Simulation summary

crystal, symmetry, system, method, remark, compression modulus [GPa], experimental value
B2 AlNi, "Pm-3m, #221", -, revPBE+D3, -, 180, bulk modulus = 166 GPa
MnB4 (manganese boride), "P2_1/c, #14", -, r²SCAN+D4, -, 286, "bulk modulus = 254 GPa (monoclinic, Peierls-distorted, synchrotron powder X-ray diffraction in diamond anvil cell)"
TbPO4, I41/amd, -, "vdW-DF-cx, under hydrostatic pressure", -, 147, -
L12 AuCu3, "Pm-3m, #221", -, revTPSS, -, 175, bulk modulus = 152 GPa
RuO2 (ruthenium oxide), "Pa-3, #205", -, vdW-DF3-opt2, -, 299, bulk modulus = 399 GPa (cubic Pa-3)
Nb, "Im-3m, #229", -, optB88-vdW, -, 174, "bulk modulus = 170 GPa (polycrystal, 293 K)"
scheelite-type CaMoO4, I41/a, -, DFT-PBEsol, -, 82, "bulk modulus = 81.5 GPa (single crystal, 298 K, Reuss value from single-crystal elastic constants)"
delafossite CoO2Pd, -, -, revPBE, -, 187, "bulk modulus = 224 GPa (delafossite, 3rd-order Birch-Murnaghan fit, high-pressure XRD)"
CaCu5-type LaNi5, P6/mmm, -, revPBE+D3, -, 150, bulk modulus = 127 GPa (hexagonal)
MnO3Si clinopyroxene, -, -, "PBE, Reuss's bound, as under hydrostatic pressure", -, 34, bulk modulus = 102 GPa (clinopyroxene P21/c)
ThO2, Fm-3m, -, DFT-PBEsol, -, 203, "bulk modulus = 196 GPa (fluorite, 298 K)"
monoclinic Cu2GeS3, -, -, DFT (LDA), -, 95, -
B20 CoSi, -, -, r²SCAN+D4, -, 254, bulk modulus = 207 GPa
sellaite (F2Mg), -, -, DFT-PBEsol, -, 98, "bulk modulus = 101.5 GPa (rutile, single crystal, 293 K, adiabatic, Hill average from single-crystal constants, ultrasonic pulse)"
C2GeTi3, "P6_3/mmc, #194", -, "PET-MAD, Reuss's bound at 300 K, on a structure that the potential relaxed and DFT didn't", -, 170, bulk modulus = 169 GPa (sound velocities)
BaMgF4 (barium magnesium fluoride), "Cmc2_1, #36", -, r²SCANh, -, 62, "bulk modulus = 60.65 GPa (orthorhombic, 293 K, adiabatic, Hill average of single-crystal constants, ultrasonic pulse)"
3R-AgGaO2, -, -, PBE0, -, 157, "bulk modulus = 169 GPa (3-layer polytype, powder, synchrotron XRD to 9.7 GPa)"
BaSO4, Pnma, -, B3LYP, -, 51, "bulk modulus = 55 GPa (barite, 298 K, adiabatic, Voigt-Reuss-Hill average)"
CaSnO3 (calcium tin oxide), "Pnma, #62", -, rVV10, -, 144, "bulk modulus = 163 GPa (GdFeO3-type perovskite, isothermal, from high-pressure compression)"
beta-GaS, P63/mmc, -, "r²SCAN, Reuss's bound, as under hydrostatic pressure", -, 12, bulk modulus = 37 GPa
CInZr2 MAX phase, -, -, "PBEsol, Reuss's bound at 300 K, on the crystal relaxed again in that", -, 124, bulk modulus = 127 GPa (MAX phase)
skutterudite P12PrRu4, -, -, BLYP, -, 135, bulk modulus = 207 GPa (filled skutterudite)
Bi2ZnB2O7, Pba2, -, HSEsol, -, 107, -
h-LuMnO3, "P6_3cm, #185", -, r²SCAN0, -, 188, -
L12 FeNi3, Pm-3m, -, rev-vdW-DF2, -, 207, -
rocksalt SrTe, -, -, RPBE, -, 29, bulk modulus = 39.5 GPa (powder)
scheelite-type BaO4W, "I4_1/a, #88", -, DFT-r2SCAN, -, 64, bulk modulus = 57 GPa
rock-salt CaTe, Fm-3m, on the r2SCAN+rVV10 structure, "AFQMC, under hydrostatic pressure", "in a supercell of 8 atoms, carried to the infinite crystal by the RPA", 40, bulk modulus = 41.8 GPa (high-pressure X-ray diffraction)
intermetallic CeRhIn5, "P4/mmm, #123", -, DFT-PBEsol, -, 82, "bulk modulus = 82.5 GPa (tetragonal HoCoGa5 type, single crystal, 300 K, resonant ultrasound spectroscopy)"
PrFe4P12 (praseodymium iron phosphide), "Im-3, #204", -, DFT-r2SCAN, -, 165, -
PbBi2S4 (lead bismuth sulfide), "Pnma, #62", -, DFT-r2SCAN, -, 34, "bulk modulus = 51 GPa (galenobismutite, single crystal, third-order Birch-Murnaghan fit to 20.9 GPa, X-ray diffraction under pressure)"
tetragonal spinel Mn3O4, -, -, "AM05, Reuss's bound, as under hydrostatic pressure", -, 120, "bulk modulus = 137 GPa (hausmannite, powder, isothermal, K' assumed 4, diamond anvil cell XRD)"